## smithsonite (ZnCO3) (R-3c)
DFT-PBEsol results
elastic constant C33: 156.5 GPa
elastic constant C44: 42.65 GPa
νH: 0.317
polycrystalline P-wave velocity: 6.769 km/s
vt (polycrystal): 3.502 km/s
Debye temperature derived from elastic moduli: 554.3 K

## TiVMoC2 (R3m)
DFT-r2SCAN results
elastic constant C33: 463.7 GPa
elastic constant C44: 114.8 GPa
Drude ħω_p (rms average over x, y and z): 4.237 eV
free-carrier plasma energy in the ab plane: 4.212 eV
unscreened plasma frequency along c: 4.286 eV
directionally averaged resistivity–mean free path product: 13.94 10⁻¹⁶ Ω m²

## β-SrSi2
DFT-PBEsol results
elastic constant C33: 168.2 GPa
elastic constant C44: 45.86 GPa
νH: 0.217
polycrystalline P-wave velocity: 5.629 km/s
vt (polycrystal): 3.384 km/s
Debye temperature derived from elastic moduli: 397.2 K
experiment: SrSi2 (P4332): Debye temperature 380 K (polycrystal, from elastic constants, quoted from Hashimoto et al.)

## rhombohedral Al4C3 (R-3m), at 8 GPa
DFT-PBEsol results
elastic constant C33: 423.1 GPa
elastic constant C44: 109.3 GPa
νH: 0.243
polycrystalline P-wave velocity: 10.73 km/s
vt (polycrystal): 6.252 km/s
Debye temperature derived from elastic moduli: 929.0 K

## AlWRuC (P-6m2)
DFT-PBEsol results
elastic constant C33: 483.1 GPa
elastic constant C44: 63.32 GPa
νH: 0.326
polycrystalline P-wave velocity: 5.974 km/s
vt (polycrystal): 3.039 km/s
Debye temperature derived from elastic moduli: 441.6 K

## 1T-SnSSe, (0001) plane strained biaxially by +3%
PBE+D3(BJ) results
elastic constant C33: 27.94 GPa
elastic constant C44: 12.84 GPa
strain energy per atom: 15.27 meV/atom
mean in-plane normal stress in the tension-positive convention: 3.283 GPa
νH: 0.247

## Ag2CuIn (I-4m2)
DFT-r2SCAN results
elastic constant C33: 113.0 GPa
elastic constant C44: 46.36 GPa
Drude ħω_p (rms average over x, y and z): 8.838 eV
free-carrier plasma energy in the ab plane: 8.819 eV
unscreened plasma frequency along c: 8.876 eV
directionally averaged resistivity–mean free path product: 8.639 10⁻¹⁶ Ω m²

## TiTa2NbGe4 (I-4m2)
DFT-PBEsol results
elastic constant C33: 366.9 GPa
elastic constant C44: 25.63 GPa
νH: 0.326
polycrystalline P-wave velocity: 4.950 km/s
vt (polycrystal): 2.518 km/s
Debye temperature derived from elastic moduli: 324.3 K

## AlB2-type ZrB2 (P6/mmm)
DFT-r2SCAN results
elastic constant C33: 443.1 GPa
elastic constant C44: 256.3 GPa
Drude ħω_p (rms average over x, y and z): 4.466 eV
free-carrier plasma energy in the ab plane: 4.528 eV
unscreened plasma frequency along c: 4.341 eV
directionally averaged resistivity–mean free path product: 23.80 10⁻¹⁶ Ω m²
experiment: C33 436 GPa (hexagonal), C44 248 GPa (hexagonal)

## wurtzite ZnO (P6_3mc), (0001) plane strained biaxially by -0.5%
DFT-PBEsol results
elastic constant C33: 225.8 GPa
elastic constant C44: 34.31 GPa
strain energy per atom: 0.619 meV/atom
mean in-plane normal stress in the tension-positive convention: -1.024 GPa
νH: 0.380
polycrystalline P-wave velocity: 5.925 km/s
experiment: unstrained ZnO (hexagonal (6mm), P63mc): C44 42.5 GPa (single crystal); unstrained ZnO (hexagonal 6 mm, P63mc): C33 209 GPa (single crystal, 298 K); unstrained ZnO (hexagonal, P63mc): Poisson's ratio 0.358 (293 K, polycrystal average from single-crystal data); unstrained ZnO (zincite, P63mc): longitudinal speed of sound 6.4 km/s

## Ba2CuO2Br (R-3m)
DFT-PBEsol results
elastic constant C33: 66.97 GPa
elastic constant C44: 13.96 GPa
νH: 0.355
polycrystalline P-wave velocity: 3.664 km/s
vt (polycrystal): 1.738 km/s
Debye temperature derived from elastic moduli: 198.5 K

## AgAlTe2 (I-42d)
DFT-PBEsol results
elastic constant C33: 62.71 GPa
elastic constant C44: 23.80 GPa
νH: 0.343
polycrystalline P-wave velocity: 3.687 km/s
vt (polycrystal): 1.803 km/s
Debye temperature derived from elastic moduli: 194.2 K

## MgZnO2 (P3m1), (0001) plane strained biaxially by +0.75%
DFT-PBEsol results
elastic constant C33: 152.5 GPa
elastic constant C44: 45.45 GPa
strain energy per atom: 0.662 meV/atom
mean in-plane normal stress in the tension-positive convention: 1.435 GPa
νH: 0.351
polycrystalline P-wave velocity: 6.576 km/s

## rutile OsO2
DFT-PBEsol results
elastic constant C33: 690.8 GPa
elastic constant C44: 103.2 GPa
νH: 0.363

## LiAlGeO4 (I-4)
DFT-PBEsol results
elastic constant C33: 107.9 GPa
elastic constant C44: 56.12 GPa
νH: 0.261
polycrystalline P-wave velocity: 5.659 km/s
vt (polycrystal): 3.216 km/s
Debye temperature derived from elastic moduli: 462.4 K

## TiRuNiSi2 (I-4m2)
DFT-PBEsol results
elastic constant C33: 341.3 GPa
elastic constant C44: 61.27 GPa
νH: 0.326
polycrystalline P-wave velocity: 6.753 km/s
vt (polycrystal): 3.433 km/s
Debye temperature derived from elastic moduli: 478.7 K

## Na2HgO2 (I4/mmm)
DFT-PBEsol results
elastic constant C33: 172.9 GPa
elastic constant C44: 13.50 GPa
νH: 0.285
polycrystalline P-wave velocity: 3.627 km/s
vt (polycrystal): 1.988 km/s
Debye temperature derived from elastic moduli: 265.0 K

## argutite (GeO2), (001) plane strained biaxially by +1.5%
DFT-PBEsol results
elastic constant C33: 540.1 GPa
elastic constant C44: 130.8 GPa
strain energy per atom: 4.316 meV/atom
mean in-plane normal stress in the tension-positive convention: 4.843 GPa
νH: 0.240
polycrystalline P-wave velocity: 7.795 km/s
experiment: unstrained GeO2 (rutile structure, P42/mnm): C33 599.4 GPa (298 K), C44 161.5 GPa (298 K); unstrained GeO2 (rutile, P42/mnm): Poisson's ratio 0.256 (293 K, Hill average of single-crystal elastic constants, ultrasonic pulse), longitudinal speed of sound 8.56 km/s (293 K, Hill average of single-crystal elastic constants, ultrasonic pulse)

## In2AlN3 (P-3m1)
DFT-PBEsol results
elastic constant C33: 422.9 GPa
elastic constant C44: 111.3 GPa
νH: 0.257
polycrystalline P-wave velocity: 6.945 km/s
vt (polycrystal): 3.973 km/s
Debye temperature derived from elastic moduli: 588.5 K

## ScYAl2N4 (R3m)
DFT-PBEsol results
elastic constant C33: 482.1 GPa
elastic constant C44: 140.5 GPa
νH: 0.233
polycrystalline P-wave velocity: 9.072 km/s
vt (polycrystal): 5.352 km/s
Debye temperature derived from elastic moduli: 806.5 K

## IrPtNiAl3 (P4mm)
DFT-r2SCAN results
elastic constant C33: 237.7 GPa
elastic constant C44: 119.6 GPa
νH: 0.331
polycrystalline P-wave velocity: 5.338 km/s
vt (polycrystal): 2.683 km/s
Debye temperature derived from elastic moduli: 379.1 K

## ScInAlN3 (P3m1)
DFT-PBEsol results
elastic constant C33: 439.0 GPa
elastic constant C44: 111.9 GPa
νH: 0.251
polycrystalline P-wave velocity: 8.033 km/s
vt (polycrystal): 4.634 km/s
Debye temperature derived from elastic moduli: 695.8 K

## KO3Br (R3m)
DFT-PBEsol results
elastic constant C33: 23.68 GPa
elastic constant C44: 16.39 GPa
νH: 0.221
polycrystalline P-wave velocity: 3.498 km/s
vt (polycrystal): 2.094 km/s
Debye temperature derived from elastic moduli: 270.1 K

## SiC (P-6m2)
rev-vdW-DF2 results
elastic constant C33: 31.95 GPa
elastic constant C44: 12.90 GPa
νH: 0.232
experiment: SiC (phase not stated): Poisson's ratio 0.19 (ceramic, sintered)

## Zr2N2S (P-3m1)
DFT-PBEsol results
elastic constant C33: 261.1 GPa
elastic constant C44: 101.3 GPa
νH: 0.287
polycrystalline P-wave velocity: 7.066 km/s
vt (polycrystal): 3.863 km/s
Debye temperature derived from elastic moduli: 529.3 K

## Ti2Mo2CN (I-4m2)
DFT-r2SCAN results
elastic constant C33: 202.4 GPa
elastic constant C44: 76.08 GPa
Drude ħω_p (rms average over x, y and z): 3.411 eV
free-carrier plasma energy in the ab plane: 3.487 eV
unscreened plasma frequency along c: 3.254 eV
directionally averaged resistivity–mean free path product: 11.11 10⁻¹⁶ Ω m²

## Ti (P6/mmm)
DFT-PBEsol results
elastic constant C33: 261.0 GPa
elastic constant C44: 56.23 GPa
νH: 0.272
polycrystalline P-wave velocity: 6.508 km/s
vt (polycrystal): 3.643 km/s
Debye temperature derived from elastic moduli: 475.2 K
experiment: C33 228.4 GPa (300 K, measured polycrystal stiffness), C44 70.5 GPa (300 K, measured polycrystal stiffness); Ti (P63/mmc): longitudinal speed of sound 5.99 km/s (298 K), transverse speed of sound 3.19 km/s; Ti (hcp, P63/mmc): Debye temperature 430 K; Ti (α (hcp), P63/mmc): Poisson's ratio 0.33 (293 K)

## rhombohedral LiNbO3 (R3c), external pressure of 8 GPa
DFT-PBEsol results
elastic constant C33: 272.3 GPa
elastic constant C44: 77.94 GPa
νH: 0.280
polycrystalline P-wave velocity: 7.171 km/s
vt (polycrystal): 3.964 km/s
Debye temperature derived from elastic moduli: 612.4 K
experiment: LiNbO3 (R3c) at ambient pressure: C33 245 GPa (single crystal), Poisson's ratio 0.25, longitudinal speed of sound 6.57 km/s (acoustic velocity for backward Brillouin scattering), Debye temperature 583 K (4 to 10 K, calorimetric, niobium-rich crystal, heat capacity); LiNbO3 (trigonal ferroelectric, point group 3m, R3c) at ambient pressure: C44 59.5 GPa (single crystal, 298 K, impedance spectroscopy resonance); LiNbO3 (trigonal, R3c) at ambient pressure: transverse speed of sound 3.777 km/s (single crystal, 293 K, Hill average of single-crystal constants, adiabatic, resonance)

## Hf3MoN4 (P-6m2)
DFT-r2SCAN results
elastic constant C33: 541.9 GPa
elastic constant C44: 82.48 GPa
νH: 0.305
polycrystalline P-wave velocity: 6.008 km/s
vt (polycrystal): 3.183 km/s
Debye temperature derived from elastic moduli: 473.5 K

## TiHfC2 (P4/mmm)
DFT-r2SCAN results
elastic constant C33: 520.9 GPa
elastic constant C44: 182.5 GPa
νH: 0.195
polycrystalline P-wave velocity: 7.400 km/s
vt (polycrystal): 4.553 km/s
Debye temperature derived from elastic moduli: 664.5 K

## Cd2MgS3 (P3m1)
DFT-PBEsol results
elastic constant C33: 94.35 GPa
elastic constant C44: 15.39 GPa
νH: 0.367
polycrystalline P-wave velocity: 4.594 km/s
vt (polycrystal): 2.108 km/s
Debye temperature derived from elastic moduli: 245.1 K

## InGaN2 (R3m), +0.5% uniaxial strain along [0001]
DFT-PBEsol results
elastic constant C33: 318.0 GPa
elastic constant C44: 58.89 GPa
strain energy per atom: 0.214 meV/atom
tension-positive uniaxial stress: 1.352 GPa
νH: 0.301
polycrystalline P-wave velocity: 6.125 km/s